Calculated properties

r2SCAN+rVV10 gives SnI4 [P-43m] a calculated smallest direct band-gap energy E$_g$,dir of 1.11 eV. In the lab, SnI4 (Pa-3) shows an optical gap of 2.6 eV (film, UV-vis absorption).

DFT-r2SCAN gives Na$_3$Au [P6$_3$/mcm, No. 193] a density ρ of 3.53 g/cc, an E$_{hull}$ (compound itself excluded from the hull) of 78 meV/atom, a cohesive energy of 1.80 eV per atom and a density of states at the Fermi energy of 0.39 per eV per atom.

DFT-r2SCAN gives YZrCN [P4/mmm, No. 123] a volume of 13.8 A^3/atom.

r2SCAN, of the electrons alone, at long wavelengths predicts that LiCd$_2$BrCl$_4$ [Cm, No. 8] has an optical anisotropy Δn of 0.095 and an optical index n of 1.819.